| Compound | Symmetry | Theory | Atomic volume [Å3/atom] | expt. |
|---|---|---|---|---|
| CaScNi | No. 63 | r²SCAN | 24.2 | - |
| Fe3Sn | Pmmn | r²SCAN | 14.2 | Fe3Sn (P63/mmc): volume = 13.98 Å³/atom (diffraction) |
| Cu2PSe3 | No. 58 | r2SCAN+rVV10 | 20.9 | - |
| La3AgSnS7 | P63 | r2SCAN+rVV10 | 23.6 | - |
| HfTa2Se6 | No. 12 | rev-vdW-DF2 | 22.7 | - |
| Cs2TeO2F4 | I4/mmm | r2SCAN+rVV10 | 20.8 | - |
| YCo12B6 | R-3m | r²SCAN | 9.8 | - |
| Pr3Ni13B2 | No. 191 | r²SCAN | 13.1 | - |
| NiRhAs6 | No. 59 | r²SCAN | 18.7 | - |
| Mg8Be7SnTe16 | No. 82 | HSEsol | 28.2 | - |
| SrCuSn2 | No. 63 | r²SCAN | 25.5 | volume = 25.24 Å³/atom (diffraction) |
| BaLaAuS3 | No. 62 | r²SCAN | 29.2 | - |
| AgRhS2 | No. 160 | r²SCAN | 18.2 | - |
| TiSe2 | No. 166 | r2SCAN+rVV10 | 24.2 | TiSe2 (P-3m1): volume = 21.80 Å³/atom (diffraction) |
| V15FeC8 | Cm | r²SCAN | 10.7 | - |
| Ba4PtO6 | No. 167 | HSE | 17.4 | volume = 17.26 Å³/atom (diffraction) |
| Na2GeO3 | No. 36 | HSE | 13.9 | volume = 13.83 Å³/atom (diffraction) |
| Pb3O2Br2 | No. 62 | r2SCAN+rVV10 | 25.1 | volume = 25.20 Å³/atom (diffraction) |
| arsenopyrite-type RuSbTe | - | r2SCAN+rVV10 | 22.1 | - |
| YAgW2O8 | No. 12 | r²SCAN | 12.7 | - |
| Nb7P4 | No. 12 | r²SCAN | 15.8 | volume = 15.65 Å³/atom (diffraction) |
| Cs2NaLaH6 | No. 225 | HSE | 21.8 | - |
| La3GaO6 | No. 36 | HSE | 15.7 | - |
| baddeleyite (ZrO2) | - | r²SCAN | 11.8 | volume = 11.88 Å³/atom (diffraction) |